First-principles data

| compound | space group | system | observed | functional | remark | result |
|---|---|---|---|---|---|---|
| trigonal CaBGeH | P3m1 | - | - | DFT (LDA) | - | volume 13 Å^3/atom |
| rhombohedral BAlN$_{2}$ | R3m | - | - | DFT-PBEsol | - | m$_{e}$* 0.42 m_e |
| cubic barium fluoride | Fm$\bar{3}$m | - | smallest direct gap 11.0 eV (far-UV reflectance) | DFT-PBE | - | calculated E$_{g}$ (direct) 6.705 eV |
| purple plague (AuAl$_{2}$) | - | at 5 GPa | AuAl2 (Fm-3m) at ambient pressure: resistivity 8 μΩ cm | DFT-PBEsol | - | bulk resistivity at room temperature 5 micro-ohm cm |
| AlB2-type lutetium diboride | P6/mmm | - | - | DFT-PBEsol | - | basal-plane resistivity scaling figure of merit (ρ$_{0λ}$) 9.442 10⁻¹⁶ Ω m²; (ρλ)_c 11.48 10⁻¹⁶ Ω m²; ν (Hill average) 0.128; longitudinal wave speed c$_{L}$ in a polycrystal 6.592 km s⁻¹; transverse elastic wave velocity in the polycrystal 4.307 km s⁻¹; Debye temperature Θ$_{D}$ from the average sound velocity 634.5 K |
| ε-dititanium nitride | - | +0.8% uniaxial strain along [110] | - | DFT (r2SCAN) | - | density of electronic states g(E) within roughly 0.2 eV on either side of the Fermi level 0.456 states/eV per atom; free-carrier plasma energy averaged over all directions 3.888 eV; ⟨ρλ⟩ (orientational average) 13.07 10⁻¹⁶ Ω m²; E(ε) − E(0) 0.897 meV/atom; σ$_{uniaxial}$ (tensile > 0) 2.906 GPa |
| 2H-SiC | P63mc | +1.2% uniaxial strain along [0001] | unstrained SiC (3C (zinc blende), F-43m): highest zone-centre phonon 797.5 cm⁻¹ (292 K, FTIR reflectance) | DFT-PBEsol | without LO-TO splitting | highest optical phonon frequency at Γ 807 cm-1 |
| Ba4SeO3 | Pm-3m | - | - | DFT-PBEsol | - | volume 25 Å^3/atom |
| hexagonal zirconium hafnium carbide Zr$_{2}$HfC | P6$_{3}$/mmc | on the lattice of Zr2RuC | - | RPBE | - | density of electronic states g(E) within roughly 0.2 eV on either side of the Fermi level 0.382 states/eV per atom |
| half-Heusler LiInSn | F-43m | - | volume 24.80 Å³/atom (diffraction) | DFT-PBEsol | - | volume 25 Å^3/atom |
| rhombohedral ordered Mg$_{0.5}$Zn$_{0.5}$O | R$\bar{3}$m | +0.75% biaxial strain in the (11-20) plane | - | PET-OMAD-S (machine-learned potential) | - | lattice thermal conductivity at 300 K, averaged over x, y and z 8.838 W/(m K); in-plane (⊥ c) lattice thermal conductivity at 300 K 9.651 W/(m K); c-axis phonon thermal conductivity κ$_{ph}$ at T = 300 K 7.211 W/(m K); κ$_{l}$,avg (300 K, no isotope scattering) 9.018 W/(m K) |
| D022 tantalum trialuminide | - | - | - | PET-OMAD-S (machine-learned potential) | without LO-TO splitting | highest optical phonon frequency at Γ 340 cm-1 |
| trigonal tantalum tungsten molybdenum nitride TaWMoN$_{3}$ | P3m1 | - | - | SevenNet-0 (machine-learned potential) | - | formation energy -0.5 eV per atom |
| gallium(III) phosphide | - | - | band gap 2.34 eV (zinc blende, 10 K) | HSE06@PBE | - | calculated energy gap 2.2 eV |
| MgZnSe2 | R-3m | +1.12% shear strain between [11-20] and [0001] | - | DFT-PBEsol | - | lowest optical phonon frequency at Γ (imaginary shown as negative) 54.01 cm-1 |
| TiTaWC3 | I4mm | - | - | PET-OMat-S (machine-learned potential) | - | formation energy -0.5 eV per atom |
| zinc-blende ZnS | F-43m | at 2.5 GPa | ZnS (F-43m) at ambient pressure: volume 19.78 Å³/atom (diffraction) | Stillinger-Weber (force field) | - | volume 19 Å^3/atom |
| CuAu-I ordered In$_{0.5}$Ga$_{0.5}$As | - | - | - | DFT-PBEsol | - | G$_{VRH}$ 32.38 GPa; E$_{VRH}$ 82.59 GPa; C$_{11}$ 109.2 GPa; C$_{12}$ 26.69 GPa; C$_{13}$ 46.68 GPa; C$_{33}$ 92.44 GPa |
| hcp rhenium | - | - | C13 195.9 GPa (hexagonal, single crystal, 293 K, ultrasonic), C33 682.7 GPa (single crystal, 300 K), C44 162.5 GPa (single crystal, 298 K, adiabatic), Poisson's ratio 0.26 (hcp), longitudinal speed of sound 5.36 km/s (298 K), transverse speed of sound 2930 m/s (hcp) | DFT-PBEsol | - | C$_{13}$ 244.1 GPa; C$_{33}$ 714.1 GPa; C$_{44}$ 171.3 GPa; ν (Hill average) 0.301; longitudinal wave speed c$_{L}$ in a polycrystal 5.523 km s⁻¹; transverse elastic wave velocity in the polycrystal 2.948 km s⁻¹ |
| tetragonal TiSi$_{2}$C$_{3}$ | I$\bar{4}$m2 | +2% biaxial strain in the (001) plane | - | DFT-PBEsol | - | unit-cell edge length a 3.207 angstrom; lattice parameter c 13.34 angstrom; mass per unit volume 3.390 g cm⁻³; mean distance to the closest neighbouring atom 1.929 angstrom; shortest bond length from Si to its first coordination sphere 1.905 angstrom; longest Si–neighbour distance in the first coordination sphere 1.930 angstrom |
| tetragonal ordered Sn$_{0.5}$Si$_{0.5}$O$_{2}$ | I4$_{1}$/a | - | - | DFT-PBEsol | - | C$_{33}$ 220.1 GPa; C$_{44}$ 53.64 GPa; ν (Hill average) 0.339; longitudinal wave speed c$_{L}$ in a polycrystal 7.136 km s⁻¹; transverse elastic wave velocity in the polycrystal 3.522 km s⁻¹; Debye temperature Θ$_{D}$ from the average sound velocity 550.5 K |
| rhombohedral K$_{2}$SrC$_{2}$O$_{6}$ | R$\bar{3}$m | - | - | WC | - | m$_{e}$* 0.70 m_e |
| Pd | Fm-3m | +2.4% uniaxial strain along [001] | unstrained Pd (Fm-3m): volume 14.71 Å³/atom (diffraction) | DFT (r2SCAN) | - | volume 15 Å^3/atom |
| rhombohedral WSiC$_{2}$ | R3m | - | - | PET-OMAD-S (machine-learned potential) | - | formation energy 0.3 eV per atom |